Computed values

When rucklidgeite (Bi<sub>2</sub>PbTe<sub>4</sub>) [R-3m] is calculated with rev-vdW-DF2, the average volume per atom is 34.7 Å^3/atom.

We ran MACE-MPA-0 (machine-learned potential) on monoclinic HfN<sub>2</sub>OSi [Cm] and found that its average volume per atom is 14.3 Å^3/atom.

As measured, PdS6Ta2 (C2/m) has a volume of 19.25 Å³/atom (diffraction). We ran rev-vdW-DF2 on monoclinic PdS<sub>6</sub>Ta<sub>2</sub> [C2/m] and found that its average volume per atom is 19.3 Å^3/atom.

When monoclinic Al<sub>2</sub>Mg<sub>3</sub>N<sub>4</sub> [C2/c] is calculated with PET-OMAD-S+D3(BJ) (machine-learned potential), the average volume per atom is 10.5 Å^3/atom.

When WVS4 [Pmmn] is calculated with rev-vdW-DF2, the average volume per atom is 17.5 Å^3/atom.

When rhombohedral SSeZr [R3m] is calculated with DFT-LDA, the average volume per atom is 22.1 Å^3/atom.

When tetragonal La<sub>2</sub>O<sub>6</sub>ScTi [I4/m] is calculated with DFT (PBEsol) (remark: doubtful), the average volume per atom is 12.4 Å^3/atom.

When tetragonal ordered ZnSe<sub>0.8</sub>Te<sub>0.2</sub> [I-4m2] is calculated with SevenNet-l3i5 (machine-learned potential), the average volume per atom is 24.8 Å^3/atom.

Measurements on BaGe2 (I41/amd) find a volume of 27.76 Å³/atom (diffraction). When ThSi2-type BaGe<sub>2</sub> is calculated with DFT (PBEsol), the average volume per atom is 27.3 Å^3/atom.

When tetragonal AgCuIn<sub>2</sub>Se<sub>4</sub> [I-4] is calculated with r2SCAN+rVV10, the average volume per atom is 25.8 Å^3/atom.

When monoclinic ordered Ge<sub>0.5</sub>Si<sub>0.5</sub>O<sub>2</sub> [P2<sub>1</sub>] is calculated with SevenNet-0 (machine-learned potential), the average volume per atom is 15.5 Å^3/atom.

When O3SrTi (Pm-3m) is measured, the volume is 11.85 Å³/atom (diffraction). We ran PET-OMat-S+D3(BJ) (machine-learned potential) on cubic O<sub>3</sub>SrTi [Pm-3m] and found that its average volume per atom is 12.0 Å^3/atom.

We ran r2SCAN meta-GGA on tetragonal ordered PbTe<sub>0.5</sub>S<sub>0.5</sub> [P4/mmm] and found that its average volume per atom is 30.9 Å^3/atom.

We ran PET-OMAD-S (machine-learned potential) on monoclinic Cd<sub>2</sub>Pb<sub>3</sub>Te<sub>5</sub> [C2/m] and found that its average volume per atom is 30.6 Å^3/atom.

Experiment gives GeHfO4 (I41/a) a volume of 10.34 Å³/atom (diffraction). We ran DFT (PBEsol) on orthorhombic GeHfO<sub>4</sub> [Pmn2<sub>1</sub>] and found that its average volume per atom is 17.7 Å^3/atom.

When rhombohedral ordered In<sub>0.2</sub>Ga<sub>0.8</sub>Sb [R3m] is calculated with DFT (PBEsol), the average volume per atom is 29.8 Å^3/atom.

Experiment gives Ba2LiO6Os (Fm-3m) a volume of 13.31 Å³/atom (diffraction). We ran DFT (PBEsol) on double perovskite Ba<sub>2</sub>LiO<sub>6</sub>Os and found that its average volume per atom is 13.0 Å^3/atom.

We ran PET-OMat-S (machine-learned potential) on SnGe [Pmma] and found that its average volume per atom is 30.1 Å^3/atom.

Experiment gives BaHCl (P4/nmm) a volume of 23.32 Å³/atom (diffraction). When BaHCl [P4/nmm] is calculated with DFT (PBE), the average volume per atom is 23.7 Å^3/atom.

When Sr2H2BrCl [P4mm] is calculated with PBEsol+D3, the average volume per atom is 19.4 Å^3/atom.

We ran PET-OMat-S (machine-learned potential) on tetragonal PtSe [P4<sub>2</sub>/m] and found that its average volume per atom is 20.3 Å^3/atom.

We ran DFT (PBE) on orthorhombic HfO<sub>8</sub>Si<sub>2</sub>Sn [Imm2] and found that its average volume per atom is 10.4 Å^3/atom.

Measurements on Si (Ia-3) find a volume of 18.26 Å³/atom (diffraction). We ran GFN1-xTB (tight binding) on Si-III and found that its average volume per atom is 20.2 Å^3/atom.

Experimentally, C (P63/mmc) has a volume of 8.82 Å³/atom (diffraction). When hexagonal graphite (C) is calculated with DFT-LDA, the average volume per atom is 8.5 Å^3/atom.